DFT (PBE) gives rhombohedral Co<sub>2</sub>CuAl<sub>2</sub> in R-3m (-2.4% biaxial strain in the (0001) plane) a unit-cell parameter a of 2.620 Å, a c-axis length of 31.14 Å, a mass density of 6.336 g cm⁻³, an average nearest-neighbour interatomic distance of 2.479 Å and a first-shell Co bond distance (max.) of 2.620 Å.

DFT (PBEsol) predicts that tetragonal SrPbTi<sub>2</sub>O<sub>6</sub> in I-42m (-1% biaxial strain in the (001) plane) has a unit-cell parameter a of 5.462 Å, a c-axis length of 7.906 Å, a mass density of 6.850 g cm⁻³, an average nearest-neighbour interatomic distance of 2.085 Å, a shortest Sr–X distance (X in the first shell) of 2.617 Å and a first-shell Sr bond distance (max.) of 2.918 Å.

DFT (PBE) gives Ta2NbCo8Al in P3m1 a unit-cell parameter a of 4.736 Å and a c-axis length of 7.693 Å.

PBE+U predicts that monoclinic Ag<sub>2</sub>CoGeO<sub>4</sub> in Pc has a unit-cell parameter a of 5.654 Å, a b-axis lattice constant of 5.667 Å, a c-axis length of 9.062 Å and an angle β between the conventional lattice vectors a and c of 127.9 °.

DFT (PBE) predicts that rhombohedral ZrTiGe<sub>2</sub> in R-3m has a unit-cell parameter a of 3.815 Å, a c-axis length of 18.10 Å, a mass density of 6.208 g cm⁻³, an average nearest-neighbour interatomic distance of 2.641 Å, a shortest Ti–X distance (X in the first shell) of 2.610 Å and a first-shell Ti bond distance (max.) of 2.610 Å.

DFT (PBE) gives Ca4Ni5As5 in Cmcm a unit-cell parameter a of 4.040 Å, a b-axis lattice constant of 31.16 Å and a c-axis length of 8.149 Å.

DFT (r2SCAN) gives Sr2FeNbO6 in P4/mmm a unit-cell parameter a of 3.965 Å, a c-axis length of 8.056 Å, a mass density of 5.507 g cm⁻³ and an average nearest-neighbour interatomic distance of 2.109 Å.

DFT (PBE) predicts that orthorhombic Cs<sub>3</sub>RbF<sub>4</sub> in Cmmm (-0.75% uniaxial strain along [100]) has a unit-cell parameter a of 8.473 Å, a b-axis lattice constant of 12.08 Å, a c-axis length of 4.278 Å, a mass density of 4.249 g cm⁻³, an average nearest-neighbour interatomic distance of 2.984 Å and a shortest Rb–X distance (X in the first shell) of 2.957 Å.

DFT (PBEsol) predicts that cubic V<sub>4</sub>FeS<sub>8</sub> in F-43m has a unit-cell parameter a of 9.456 Å, a mass density of 4.054 g cm⁻³ and an average nearest-neighbour interatomic distance of 2.243 Å.

rev-vdW-DF2 predicts that monoclinic W<sub>2</sub>SnMoSe<sub>4</sub>Te<sub>4</sub> in Cm (+2% biaxial strain in the (100) plane) has a unit-cell parameter a of 28.00 Å, a b-axis lattice constant of 3.550 Å, a c-axis length of 6.200 Å, a mass density of 7.688 g cm⁻³, an average nearest-neighbour interatomic distance of 2.664 Å and a shortest Mo–X distance (X in the first shell) of 2.591 Å.

DFT (r2SCAN) predicts that orthorhombic yttrium tantalate in Cmc2<sub>1</sub> (at 10 GPa) has a unit-cell parameter a of 3.827 Å, a b-axis lattice constant of 14.35 Å, a c-axis length of 5.317 Å, a mass density of 7.593 g cm⁻³ and an average nearest-neighbour interatomic distance of 1.976 Å. As measured, YTaO4 (phase not stated) at ambient pressure has a density of 7.5 g/cm³ (Nb-activated phosphor).

DFT (LDA) gives tetragonal ZrMoRu<sub>2</sub>N<sub>2</sub> in P4mm (at 8 GPa) a unit-cell parameter a of 2.940 Å, a c-axis length of 8.286 Å, a mass density of 9.678 g cm⁻³, an average nearest-neighbour interatomic distance of 2.043 Å and a volumetric strain of -2.919 %.

DFT (PBEsol) gives cubic KMnH<sub>3</sub> in Pm-3m (spins ferromagnetic) a unit-cell parameter a of 3.797 Å, a mass density of 2.945 g cm⁻³ and an average nearest-neighbour interatomic distance of 2.056 Å.

DFT (PBE) predicts that orthorhombic Sc<sub>2</sub>PbS<sub>4</sub> in Pnma (+1% uniaxial strain along [001]) has a unit-cell parameter a of 11.73 Å, a b-axis lattice constant of 3.769 Å, a c-axis length of 13.89 Å, a mass density of 4.600 g cm⁻³, an average nearest-neighbour interatomic distance of 2.647 Å and a shortest Sc–X distance (X in the first shell) of 2.563 Å. Measurements on Sc2PbS4 (Pnma) find a = 11.659, b = 3.753, c = 13.693 Å (diffraction, on the paper's own axes). Measurements on unstrained Sc2PbS4 (orthorhombic) find a density of 4.711 g/cm³ (X-ray density).

DFT (PBE) predicts that orthorhombic Cu<sub>4</sub>In<sub>3</sub>Sn in Pmm2 (+1% uniaxial strain along [100]) has a unit-cell parameter a of 3.593 Å, a b-axis lattice constant of 4.136 Å, a c-axis length of 9.936 Å, a mass density of 8.068 g cm⁻³, an average nearest-neighbour interatomic distance of 2.653 Å and a shortest Sn–X distance (X in the first shell) of 2.764 Å.

DFT (PBEsol) gives WZ aluminum arsenide (+1.5% biaxial strain in the (0001) plane) a unit-cell parameter a of 4.068 Å, a c-axis length of 6.541 Å, a mass density of 3.610 g cm⁻³, an average nearest-neighbour interatomic distance of 2.472 Å, a shortest Al–X distance (X in the first shell) of 2.472 Å and a first-shell Al bond distance (max.) of 2.481 Å. In the lab, unstrained AlAs (zincblende, F-43m) shows a density of 3.717 g/cm³ (300 K).

DFT (PBEsol) gives rhombohedral BFO in R3c (remark: not the ground state) a unit-cell parameter a of 5.461 Å, a c-axis length of 13.38 Å, a mass density of 9.021 g cm⁻³ and an average nearest-neighbour interatomic distance of 2.030 Å. When it is measured, a = 5.579, c = 13.872 Å (rhombohedral, ceramic, traces of Bi2Fe4O9, XRD Rietveld refinement) and the density is 8.4 g/cm³.

DFT (LDA) predicts that trigonal Si<sub>2</sub>GeSn in P3m1 (-1.5% uniaxial strain along [11-20]) has a unit-cell parameter a of 4.037 Å, a c-axis length of 13.37 Å, a mass density of 4.403 g cm⁻³, an average nearest-neighbour interatomic distance of 2.419 Å, a shortest Ge–X distance (X in the first shell) of 2.368 Å and a first-shell Ge bond distance (max.) of 2.626 Å.

DFT (PBEsol) gives rhombohedral NaMoO<sub>3</sub> in R-3c (-0.5% biaxial strain in the (0001) plane) a unit-cell parameter a of 5.414 Å, a c-axis length of 13.40 Å, a mass density of 4.888 g cm⁻³, an average nearest-neighbour interatomic distance of 2.048 Å, a shortest Mo–X distance (X in the first shell) of 1.930 Å and a first-shell Mo bond distance (max.) of 1.930 Å.

DFT (PBE) gives rhombohedral Hf<sub>2</sub>CN in R-3m (-0.5% uniaxial strain along [100]) a unit-cell parameter a of 3.237 Å, a c-axis length of 15.94 Å, a mass density of 13.15 g cm⁻³, an average nearest-neighbour interatomic distance of 2.285 Å, a shortest Hf–X distance (X in the first shell) of 2.279 Å and a first-shell Hf bond distance (max.) of 2.310 Å.

PBE+D3(BJ) predicts that W4SeTe7 in Pm has a unit-cell parameter a of 6.197 Å, a b-axis lattice constant of 3.460 Å, a c-axis length of 13.53 Å, a mass density of 9.777 g cm⁻³, an average nearest-neighbour interatomic distance of 2.721 Å and an angle β between the conventional lattice vectors a and c of 91.90 °.

DFT (PBE) gives V2AsP7 in Cc a unit-cell parameter a of 5.325 Å, a b-axis lattice constant of 11.14 Å, a c-axis length of 11.13 Å and an angle β between the conventional lattice vectors a and c of 95.90 °.

DFT (PBE) gives cubic Li<sub>2</sub>Nd<sub>3</sub>Fe<sub>6</sub> in Im-3m a unit-cell parameter a of 9.109 Å.

rVV10 gives orthorhombic palladium disulfide in Pbca a unit-cell parameter a of 5.590 Å, a b-axis lattice constant of 5.664 Å, a mass density of 4.763 g cm⁻³ and an average nearest-neighbour interatomic distance of 2.203 Å. Experimentally, PdS2 (Pbca) has a = 5.46, b = 5.541, c = 7.531 Å (powder, on the paper's own axes) and a density of 4.71 g/cm³ (orthorhombic).